Formula  Space group  System  Theory  Remark  Result  lab value
monoclinic Co5Ni  P2/m, no. 10  -  LDA  -  net moment 1.41 μB/atom  -
cubic SnSi7  P-43m, no. 215  -  GGA-PBEsol  -  volume 21.6 Å³/atom  -
orthorhombic Sn2SbVO6  Amm2, no. 38  -  PET-OMat-S (machine-learned potential)  -  volume 18.0 Å³/atom  -
monoclinic Ba2PbRuO6  C2/m, no. 12  -  MACE-MPA-0 (machine-learned potential)  -  lowest optical phonon at the zone centre (negative if imaginary) 64.14 cm⁻¹  -
tetragonal BaPbZr2O6  P4/mmm, no. 123  -  r²SCAN  -  energy of formation -3.13 eV/atom  -
tetragonal In2GaAlSb4  I-4, no. 82  -  PBE+D3  -  mean electron mass 0.02 m_e  -
orthorhombic Nb4CAs3  Pmmm, no. 47  -  GGA-PBEsol  -  density 7.700 g/cm³; mean distance to the nearest neighbour 2.398 Å; lattice constant a 3.405 Å; lattice constant b 5.018 Å; lattice constant c 7.678 Å; mean distance from the As site to its 6 nearest neighbours 2.657 Å  -
rock-salt HfN  Fm-3m  at 10 GPa  r²SCAN  -  density of states within about 0.2 eV of the Fermi level 0.285 states/eV per atom; mean Fermi velocity 11.45 10⁵ m/s  -
B2 PdCu  Pm-3m, no. 221  at 12 GPa  EAM (force field)  -  volume 12.6 Å³/atom  PdCu (Pm-3m) at ambient pressure: volume 13.34 Å³/atom (diffraction)
tetragonal RuIrCuAl  P4mm, no. 99  -  GGA-PBEsol  -  lattice constant a 2.859 Å; lattice constant c 6.359 Å; density 12.26 g/cm³; mean distance to the nearest neighbour 2.527 Å  -
rhombohedral Ni3Se2  R32  -1% biaxial strain in the (0001) plane  GGA-PBEsol  without LO-TO splitting  top optical phonon 296 cm-1  -
trigonal magnesium germanium nitride (MgGeN2)  P3m1, no. 156  -  r²SCAN+D3(BJ)  -  mean electron mass 0.17 m_e  -
tetragonal Li4AsH  I4_1/a, no. 88  -1.5% uniaxial strain along [001]  revPBE  -  hole mass (harmonic mean over directions) 0.997 m_e; energy relative to the unstrained cell 0.119 meV/atom; uniaxial stress, positive in tension -0.915 GPa  -
ZrRuC  P-62m  -  BLYP  -  lowest optical phonon at the zone centre (negative if imaginary) 107.5 cm⁻¹  -
delafossite ScCuO2  R-3m  at 1.5 GPa  r²SCAN  doubtful  hole mass (harmonic mean over directions) 0.979 m_e  -
orthorhombic Y3CuAg2Mg3  Amm2, no. 38  -  r²SCAN  -  computed band gap 0.00 eV  -
trigonal In3GaN4  P3m1, no. 156  -0.8% uniaxial strain along [0001]  GFN1-xTB (tight binding)  -  energy relative to the unstrained cell 0.378 meV/atom; uniaxial stress, positive in tension -0.941 GPa  -
monoclinic CrPtS4  P2/m, no. 10  +0.75% uniaxial strain along [001]  rev-vdW-DF2  -  density of states within about 0.2 eV of the Fermi level 0.432 states/eV per atom; spin polarisation near the Fermi level 42.54 %; largest spin moment on one atom 2.495 μB; energy relative to the unstrained cell 0.290 meV/atom; uniaxial stress, positive in tension 0.792 GPa  -
rhombohedral bismuth(III) selenide  -  -  LDA  doubtful: the gap is so narrow that the bands may be crossed or inverted  computed band gap 0.04 eV  band gap 0.2 eV (trigonal layered, optical measurement)
CdI2-type hafnium diselenide  -  +4.5% shear strain between [11-20] and [0001]  optB88-vdW  -  computed smallest direct gap 1.423 eV  unstrained HfSe2 (1T, P-3m1): smallest direct gap 2.02 eV (reflectivity)
trigonal ReSSe  P3m1, no. 156  -  PBE+D3(BJ)  -  volume 17.8 Å³/atom  -
rhombohedral Sc3In2N5  R-3m, no. 166  +0.8% biaxial strain in the (0001) plane  CHGNet 0.3.0 (machine-learned potential)  -  volume 12.2 Å³/atom  -
tetragonal Ba3Bi2O6  I4/mmm, no. 139  -  MACE-MPA-0 (machine-learned potential)  -  volume 20.0 Å³/atom  -
B1 lithium bromide  -  at 10 GPa  GW (G0W0@PBE)  -  computed band gap 7.80 eV  LiBr (Fm-3m) at ambient pressure: band gap 7.6 eV